DFT results

We ran r2SCAN+rVV10 on WHgO₄ (space group C2/c, No. 15) and found that its net magnetic moment μ is 0.00 μ_B/atom.
We ran DFT-r2SCAN on AlBeBaI₇ (space group P1, No. 1) and found that its mass density is 3.96 g/cm³, its signed distance to the hull of all other phases (positive above) is 36 meV/atom and its cohesive energy is 2.94 eV per atom.
We ran DFT-r2SCAN on Ti₂Sc₃N₅ (space group I4/mmm, No. 139) and found that its E_form is -2.07 eV per atom.
We ran DFT-r2SCAN on Ni₂P₃S (space group P1̄, No. 2) and found that its signed distance to the hull of all other phases (positive above) is 35 meV/atom.
We ran DFT-r2SCAN on Pt3Al (space group R-3c) and found that its net magnetic moment μ is 0.00 μ_B/atom.
We ran r2SCAN, from the optical spectrum on Os₂O₅Cl₂ (space group I4/mmm, No. 139) and found that its free-carrier plasma frequency ωp is 4.22 eV.
We ran DFT-HSE06 on BaSbO₃ (space group Fm3̄m, No. 225) and found that its theoretical lowest direct bandgap is 2.70 eV. When it is measured, the smallest direct gap is 2.54 eV (breathing-distorted cubic perovskite, powder, 300 K, diffuse reflectance spectroscopy).
We ran r2SCAN+rVV10 on AgK₄Cl₅ (space group I4, No. 79) and found that its lowest zone-center optical phonon frequency is 47 cm-1, its highest optical phonon frequency for q → 0 including the nonanalytic term is 229 cm-1 and its mean infrared-active phonon frequency is 105 cm-1.
When ZrBeSi (space group P-6m2) is calculated with DFT-r2SCAN, the ρph(300 K) along the best-conducting direction (r2SCAN) is 12.93 μΩ-cm, the ρ_max/ρ_min over crystal directions in r2SCAN is 1.13, the phonon-limited resistivity at 77 K from the Ziman formula (r2SCAN) is 1.16 μΩ-cm, the r2SCAN phonon-limited TCR at room temperature is 0.44 % per K, the Drude relaxation time at room temperature (r2SCAN) is 63.9 fs and the ħω_p (r²SCAN) is 2.34 eV.
We ran r2SCAN+rVV10 on Rb2Hg3S4 (space group Ibam) and found that its mass density is 6.10 g/cm³, its signed distance to the hull of all other phases (positive above) is -52 meV/atom and its cohesive energy is 2.51 eV per atom.
We ran DFT-HSE06 on Ca₂PI (space group R3̄m, No. 166) and found that its theoretical bandgap energy is 2.35 eV.
We ran the Bethe-Salpeter equation (on r2SCAN's bands) on GaNS₂Cl₆ (space group Imm2, No. 44) and found that its Bethe-Salpeter binding energy Eb of the first singlet exciton is 1.169 eV, its energy of the first bright exciton relative to the lowest singlet exciton is 0.000 meV, its total oscillator strength per unit volume of the lowest-energy bright exciton is 1.35 per nm³, its polarization-maximized oscillator strength of the lowest bright excitonic transition is 4.0 per nm³ and its ΔEST is 1519.0 meV.
When TaRbF₆ (space group R3̄, No. 148) is calculated with DFT-r2SCAN, the V/N is 16.3 Å³/atom.
We ran DFT-r2SCAN on Cu₂Ba₂I (space group P6̄m2, No. 187) and found that its net magnetic moment μ is 0.00 μ_B/atom.
When Cu₄KP₂ (space group R3̄m, No. 166) is calculated with DFT-PBE, the V/N is 17.0 Å³/atom.
When TeO₂ (space group P2₁/c, No. 14) is calculated with a calculation of effective masses (r2SCAN on HSE06's structure, without spin-orbit coupling), the avg. mh* is 1.205 mₑ, the electron effective mass for density of states calculations is 0.865 mₑ, the electron effective mass in the lightest direction is 0.40 mₑ, the heaviest principal electron mass is 1.848 mₑ, the energy of the next band above the CBM at the same k-point, relative to the CBM is 0.70 eV and the m*_DOS,h is 1.295 mₑ.
When Rh₂Ca₃H₉ (space group P3̄m1, No. 164) is calculated with phonons alone in r2SCAN, at 300 K, the electron MFP at room temperature from r²SCAN is 3.8 nm.
When Hg4SiS6 (space group Cc) is calculated with a calculation of effective masses (r2SCAN on HSE06's structure, without spin-orbit coupling), the splitting between the spin-up and spin-down valence band maxima is 0.00 eV and the r2SCAN mean effective mass m* of the heavier carrier type is 1.93 mₑ.
When WK₂Cl₆ (space group I4/mmm, No. 139) is calculated with time-dependent LDA, the TDDFT principal electron energy-loss peak position is 23.2 eV.
We ran DFT-r2SCAN on BeO₂H₂ (space group P2₁2₁2₁, No. 19) and found that its V/N is 7.3 Å³/atom. When it is measured, the volume is 7.39 Å³/atom (245 K, diffraction).
We ran DFT-r2SCAN on NaC4N3 (space group R-3c) and found that its static relative permittivity is 4.3.
We ran DD-RSH-CAM with spin-orbit coupling on CdCa₄O₅ (space group I4/m, No. 87) and found that its theoretical Eg^dir − Eg (DD-RSH-CAM) is 0.45 eV.
We ran DFT-r2SCAN on Zr₅C₃S (space group P6₃mc, No. 186) and found that its mass density is 6.19 g/cm³, its signed distance to the hull of all other phases (positive above) is 23 meV/atom, its cohesive energy is 7.19 eV per atom and its Fermi-level density of states is 0.28 per eV per atom.
We ran DFT-HSE06 on Pb2CdWO6 (space group R3) and found that its theoretical lowest direct bandgap is 3.78 eV, its mass density is 9.36 g/cm³ and its signed distance to the hull of all other phases (positive above) is 31 meV/atom.